1. ordered Cd0.5Hg0.5Te (P3m1), neutral Te-site vacancy (V_{Te}) (next to 1 Cd and 3 Hg), pure-element reservoirs, 36-atom supercell: DFT (PBE) formation energy 2.04 eV
2. LaAgO2(11-20) surface (P6_3/mmc), thickness t = 9.6 Å: PBE+D3(BJ) ionization potential 3.89 eV
3. ordered Hf0.75Zr0.25N (Pm-3m), neutral Hf-on-Zr antisite defect (Hf_{Zr}), pure-element reservoirs, 32-atom supercell: PET-MAD-S 1.6 (machine-learned potential) formation energy 0.09 eV
4. Hg2PBr (R3m): DFT (LDA) (remark: doubtful: it includes the strain energy of another functional's geometry) formation energy -0.16 eV per atom
5. NaHFCl(11-20) surface (R3m), thickness t = 6.1 Å: PBE0@PBE calculated smallest direct gap 6.878 eV
6. ordered Si0.5Ge0.5 (I-4m2), neutral Ge-site vacancy (V_{Ge}) (next to 2 Ge and 2 Si), 30-atom supercell at -0.8% equibiaxial strain parallel to (001), Ge-rich growth conditions: DFT (PBEsol) formation energy 2.58 eV
7. ZrTi2N2O (I4mm), (110) surface, 4.4 Å film: DFT (PBE) work function 2.39 eV
8. WIrO4(010) surface (Cmmm), thickness t = 10.1 Å: DFT (PBE) surface energy 0.85 J/m²
9. ordered Mg3Sb1.5As0.5 (R-3m): SCAN (remark: doubtful: the cell and its end members may not have kept one structure) energy of mixing from Mg3As2 and Mg3Sb2 in the Pn-3m structure 5.874 meV/atom
10. Li3Mo2AlO6(100) surface (C2/m), thickness t = 4.5 Å: DFT (PBE) work function 3.88 eV
11. W3MoSSe7 (P3m1): GFN1-xTB (tight binding) calculated widest gap near the Fermi level 1.028 eV, calculated gap between filled and empty levels 1.028 eV
12. LuF3(11-20) surface (P-3m1), thickness t = 5.8 Å: hybrid DFT (HSE06) electron affinity 1.46 eV
13. YZrCo6B4 (P6/mmm): LAK density of states within about 0.4 eV of the Fermi level 0.442 states/eV per atom
14. ordered Mg0.5Zn0.5O (P3m1): DFT (PBE) lattice constant a 3.298 Å, lattice constant c 5.203 Å
15. ordered Hf0.75Ti0.25O2 (C222), neutral O-site vacancy (V_{O}) (site 1 of 3), pure-element reservoirs, 36-atom supercell: WC (remark: doubtful: it includes the strain energy of another functional's geometry) formation energy 6.55 eV
16. Pb5SSe2Te2 (R3m), (11-20) surface, 8.8 Å film: DFT (PBEsol) surface energy 0.34 J/m²
17. Ti3Al5 (Pmmm), Pb substitutional on Al (Pb_{Al}) (site 1 of 4), substituted fraction x = 1/20: DFT (PBEsol) lattice constant a 3.909 Å, lattice constant b 4.011 Å, lattice constant c 8.108 Å, mean distance from the doped site to its 12 nearest neighbours 2.901 Å, change in volume per atom 1.579 %
18. PbSnNF (Pmm2), 2D sheet, 1 layer thick: rev-vdW-DF2 formation energy -0.50 eV per atom
19. ordered KCl0.5Br0.5(10-10) surface (R-3m), thickness t = 6.4 Å: DFT (LDA) electron affinity 1.84 eV
20. tetragonal gamma-LiAlO2(001) surface, thickness t = 7.8 Å: DFT (PBEsol) surface energy 1.71 J/m²
21. orthorhombic MnP (Pnma): DFT (PBE) volume 12.0 Å³ per atom [experiment: volume 12.34 Å³/atom (diffraction)]
22. Hg3Li (P63/mmc): PBE+D4 density of states within about 0.4 eV of the Fermi level 0.277 states/eV per atom
23. Cd3SSe2 (P-3m1), Ga substitutional on Cd (Ga_{Cd}) (next to 6 Se), substituted fraction x = 1/12: DFT (PBE) substitution energy -0.02 eV
24. 2H-SiC(10-10) surface (P6_3mc), H-terminated 8.0 Å slab: rev-vdW-DF2 calculated smallest direct gap 3.335 eV [experiment: bulk SiC (cubic, F-43m): smallest direct gap 6.0 eV (300 K)]
25. Al: DFT (PBEsol) density of states within about 0.4 eV of the Fermi level 0.408 states/eV per atom, Drude plasma energy (mean over directions) 12.45 eV, resistivity times mean free path, ρλ (mean over directions) 5.019 10⁻¹⁶ Ω m² [experiment: plasma energy 15.2 eV (from fit of measured dielectric function to free-electron model, optical), product of resistivity and mean free path 7.6 10⁻¹⁶ Ω m² (single crystal, by Fuchs' model, residual resistivity against thickness)]
26. PdAu4Cu3Sn4 (C2/m): r2SCAN+SOC density of states within about 0.4 eV of the Fermi level 0.330 states/eV per atom
27. Rh2CdSn(110) surface (Fm-3m), thickness t = 4.5 Å: DFT (PBEsol) surface energy 1.30 J/m²
28. Au2O3(010) surface (Fdd2), thickness t = 6.4 Å: DFT (r2SCAN) ionization potential 6.70 eV
29. Pb3Sn2Se2Te3(010) surface (Imm2), thickness t = 12.5 Å: DFT (LDA) (remark: doubtful: it includes the strain energy of another functional's geometry) surface energy 0.31 J/m²
30. Ga3AsN2(010) surface (Cmc2_1), thickness t = 8.9 Å: DFT (LDA) electron affinity 4.20 eV
31. Bi2SSe2 (R-3m), sheet, 1 layer: PBE+D3(BJ) cleavage energy 0.39 J/m²
32. C54 TiSi2 (Fddd), (010) surface, 8.2 Å film: DFT (PBEsol) density of states within about 0.2 eV of the Fermi level 0.544 states/eV per atom